DFT results

Crystal & Symmetry & System & Functional & Remark & Result & experimental value \\
\hline
monoclinic NaK$_2$RbBr$_4$ & P2/m & - & DFT-PBEsol & - & electron band mass 0.36 m_0 & - \\
monoclinic Li$_2$TeI$_3$Br$_3$ & Cm & - & optB88-vdW & - & V/N 32.4 Å3/atom & - \\
ordered ZrS$_{0.5}$Se$_{0.5}$Te & P3m1 & on the lattice of Mo2SSeTe2 & r2SCAN+D3(BJ) & - & density of states within about 0.2 eV of the Fermi energy 0.814 states/eV per atom & - \\
tetragonal AlAuS$_2$ & P4$_2$/m & - & DFT (LDA) & doubtful: it includes the strain energy of another functional's geometry & heat of formation -0.69 eV per atom & - \\
β-W & - & -2.4% (110) biaxial strain & MS2 & - & density of states within about 0.2 eV of the Fermi energy 0.317 states/eV per atom & - \\
rhombohedral GeVTe$_3$ & R$\bar{3}$ & lattice fixed to that of GeCrTe$_3$ & r2SCAN+rVV10 & - & total magnetic moment per atom 0.40 μB/atom & - \\
cubic PbCsCl$_3$ & Pm$\bar{3}$m & lattice fixed to that of CsYbCl$_3$ & SevenNet-0 (machine-learned potential) & - & frequency of the lowest Γ-point optical mode (negative values denote imaginary frequencies) -36.14 cm-1 & - \\
WC-type MoN & P-6m2 & +3.6% shear strain between [11-20] and [0001] & DFT-r2SCAN & - & frequency of the lowest Γ-point optical mode (negative values denote imaginary frequencies) 451.3 cm-1 & - \\
monoclinic ordered In$_{0.5}$Ga$_{0.5}$As & Cm & -0.75% (001) biaxial strain & DFT-PBEsol & without LO-TO splitting & highest-frequency Γ mode without LO–TO splitting 249 cm-1 & - \\
L11 PtCu & R-3m & +4.5% biaxial strain in the (11-20) plane, other dimensions held & DFT-PBEsol & without LO-TO splitting & highest-frequency Γ mode without LO–TO splitting 181 cm-1 & - \\
rhombohedral TlCsBr$_2$ & R$\bar{3}$m & - & DFT (LDA) & - & heat of formation -1.49 eV per atom & - \\
orthorhombic ZrMg$_2$GeN$_4$ & Pmn2$_1$ & - & HSE12s & - & calculated direct gap E$_g$,dir 4.356 eV & - \\
TiPt3 & I4/mmm & - & PBEsol+DMFT & - & maximum long-time d-shell magnetic moment in the paramagnetic phase 0.075 μ_B; maximum instantaneous local moment of a d shell 1.549 μ_B; quasiparticle mass renormalisation 1.034 & - \\
trigonal InCdMoF$_6$ & P312 & - & DFT-HSE06 & - & total magnetic moment per atom 0.33 μB/atom & - \\
orthorhombic CBrN & Pmmn & at p = 8 GPa & DD-RSH-CAM & - & calculated band gap 6.47 eV & - \\
wurtzite InP & P63mc & -2.4% biaxial strain in the (11-20) plane & PBEsol on HSE06 bands+SOC & - & orientation-averaged electron mobility at room temperature 3146 cm² V⁻¹ s⁻¹; mean electron mobility in the plane of strain at room temperature 3127 cm² V⁻¹ s⁻¹; electron mobility μ$_e$ normal to the strain plane at room temperature 3185 cm² V⁻¹ s⁻¹; directionally averaged hole mobility at room temperature 252.2 cm² V⁻¹ s⁻¹; mean μ$_p$ within the strained plane at room temperature 311.2 cm² V⁻¹ s⁻¹; hole mobility μ$_⊥$ at room temperature (perpendicular to the strain plane) 134.1 cm² V⁻¹ s⁻¹ & unstrained InP (cubic, F-43m): electron mobility = 4600 cm²/(V s) (300 K), hole mobility = 150 cm²/(V s) (300 K) \\
cubic InZnAgCu & F$\bar{4}$3m & - & PET-OMAD-S (machine-learned potential) & - & frequency of the lowest Γ-point optical mode (negative values denote imaginary frequencies) 87.78 cm-1 & - \\
delafossite CoPdO$_2$ & R$\bar{3}$m & - & DFT-PBEsol & doubtful: two programs disagree under PBEsol & unscreened plasma frequency along c 0.353 eV; ρ$_0$ × λ (∥ c) 1747 10⁻¹⁶ Ω m² & plasma energy = 0.285 eV (along c, at room temperature, from a fit to reflectance spectra, on a single crystal) \\
monoclinic AuAgZr$_{10}$ & C2/m & - & DFT-HSE06 & - & V/N 22.0 Å3/atom & - \\
Cd2Ta2O7 & Fd-3m & - & DFT-r2SCAN & - & calculated band gap 2.65 eV & band gap = 3.35 eV \\
trigonal Rb$_2$CsBr$_3$ & P$\bar{3}$m1 & - & PET-MAD-S 1.6 (machine-learned potential) & - & frequency of the lowest Γ-point optical mode (negative values denote imaginary frequencies) 42.48 cm-1 & - \\
cubic La$_2$CaSe$_4$ & Fd$\bar{3}$m & - & DFT-PBEsol & - & incompressibility 46 GPa & - \\
tetragonal YSi$_2$TaSe$_8$ & I$\bar{4}$m2 & - & r2SCAN+D3(BJ) & doubtful & ε$_s$ 25.1 & - \\
tetragonal VTi$_3$CN$_3$ & P4mm & - & DFT-r2SCAN & - & density of states within about 0.2 eV of the Fermi energy 0.482 states/eV per atom & - \\
tetragonal GaScBaTe$_4$ & P$\bar{4}$2m & - & MACE-MPA-0 (machine-learned potential) & - & frequency of the lowest Γ-point optical mode (negative values denote imaginary frequencies) 32.76 cm-1 & - \\
triclinic GaInAg$_2$SeTe$_3$ & P1 & at p = 4 GPa & DFT-r2SCAN & doubtful: this method may have relaxed the cell to another structure than the given one & V/N 28.0 Å3/atom & - \\
monoclinic Ag$_2$B$_2$SeTe$_3$ & C2 & - & HISS & - & calculated direct gap E$_g$,dir 2.075 eV; hole conductivity effective mass (directional harmonic mean) 0.253 m_0 & - \\
Mg5SSe4 & Immm & - & DFT-HSE06 & - & calculated direct gap E$_g$,dir 2.701 eV; hole conductivity effective mass (directional harmonic mean) 0.558 m_0 & - \\
orthorhombic ordered Ba$_{0.5}$Sr$_{0.5}$Ag$_2$ & Immm & - & r2SCAN+rVV10 & - & density of states within about 0.2 eV of the Fermi energy 0.353 states/eV per atom & - \\
Ba3HfTi2P6 & C2/m & - & DFT-PBEsol & - & density of states within about 0.4 eV of the Fermi energy 0.304 states/eV per atom; polycrystalline shear modulus in the Voigt-Reuss-Hill approximation 40.95 GPa; E$_{VRH}$ 104.2 GPa; highest zone-center phonon frequency of the computed cell 320.5 cm-1; enthalpy of mixing ΔH$_{mix}$ from the R$\bar{3}$m end members BaTiP$_2$ and BaHfP$_2$ 8.035 meV/atom; Poisson's ratio (Hill) 0.272 & - \\
3R-NbS$_2$ & - & +1.5% [11$\bar{2}$0]/[1$\bar{1}$00] shear strain & optB88-vdW & - & frequency of the lowest Γ-point optical mode (negative values denote imaginary frequencies) 206.3 cm-1 & - \\
trigonal Ti$_2$HfC$_3$ & P$\bar{3}$m1 & at p = 5 GPa & DFT-PBEsol & - & V/N 12.5 Å3/atom & - \\